DFT results

[HSE] AcOF (space group F-43m): computed smallest valence-to-conduction band separation at the same k-point = 6.50 eV
[r²SCAN+rVV10] Mo₂RuSe₄ (010) (space group P1̄, no. 2): E_surf = 0.48 J/m2
[DFT-LDA] CaB₂O₄ (calcium metaborate) (space group P6₃, no. 173): volume = 8.6 Å3/atom; vs observed: CaB2O4 (Pccn): volume 10.35 Å³/atom (diffraction)
[r²SCAN] Co₂CrMgP₂ (space group P2₁/m, no. 11): net magnetization = 0.00 μB per atom